Simulation summary

Formula & Space group & Case & Method & Result & expt. \\
\hline
Hg3Sb2S6 & C2/m & - & r2SCAN+rVV10 & density 5.91 g/cm³; cohesive energy 2.60 eV/atom & - \\
GeP (germanium phosphide) & Fm3̄m & wavelength: 800, thickness: 10 & GGA-PBEsol & chroma C* 4; share of sunlight that a flat surface absorbs 20 %; transmittance of daylight through a film 10 nm thick 11 %; width of the hyperbolic range of photon energy 0.00 eV; contrast of the reflectance between polarisations at 800 nm 0 points & - \\
K₂Nb₂Si₃O₁₂ & P2₁3 & - & r²SCAN & net magnetic moment 0.0 μB/atom & - \\
MoH₂ (molybdenum dihydride) & P6₃mc & - & GGA-PBE & net magnetic moment 0.0 μB/atom & - \\
4H-lead iodide & P6₃mc & - & an optimally tuned hybrid with spin-orbit coupling & calculated band gap 2.6 eV & PbI2 (P63mc): band gap = 2.39 eV (film, differential reflectance) \\
Heusler Co₂TiAl & - & - & r²SCAN & net magnetic moment 0.0 μB/atom & saturation moment per atom = 0.175 μB (L2_1) \\
Y₃RhSi₃ & C2/m & - & r2SCAN+rVV10 & volume 20 Å³/atom & - \\
double perovskite Tl₂NiMnO₆ & - & transition: Curie & r2SCAN+U fit to orders & mean-field Curie temperature by the fit to orders 201 K; Curie-Weiss temperature by the fit to orders 183 K; magnon bandwidth by the fit to orders 99 meV; spin-wave stiffness by the fit to orders 74 meV Å² & - \\
LiHoS₂ & R3̄m & - & r2SCAN+rVV10 & electron mass in the lightest direction 0.42 mₑ; electron mass in the heaviest direction 0.53 mₑ; density-of-states mass of the electrons 1.15 mₑ; electrons' distance to the next band at their edge 3.42 eV; electrons' least distance to the next band, among the states near their edge 2.99 eV; hole mass in the lightest direction 0.43 mₑ & - \\
La₃Sn & Pm3̄m & - & r2SCAN+rVV10 & field gradient Vzz at La 14.67 10²¹ V/m²; frequency of ¹³⁹La's highest NQR line 15.66 MHz & - \\
Na₄BaAs₂ & R3̄m & - & a fit to the RPA's screening (on r2SCAN's bands) & inverse range of the screening 1.05 Å⁻¹ & - \\
Fr₂NaAlI₆ & Fm3̄m & - & r2SCAN+rVV10 & formation energy -1.3 eV/atom & - \\
NaPt₃B & P6/mmm & - & phonons alone in r2SCAN, at 300 K & mean free path of electrons at 300 K in r2SCAN 18.4 nm & - \\
IrPt₃Al₃Si & R3 & non-spin-polarized & r²SCAN & density 12.94 g/cm³; cohesive energy 5.89 eV/atom; states at Fermi level 0.097 per eV per atom & - \\
CaCl₂ (calcium chloride) & Pa3̄ & - & r2SCAN+rVV10 & net magnetic moment 0.0 μB/atom & - \\
ThSe₃ (thorium triselenide) & P2₁/m & - & rev-vdW-DF2 & net magnetic moment 0.0 μB/atom & - \\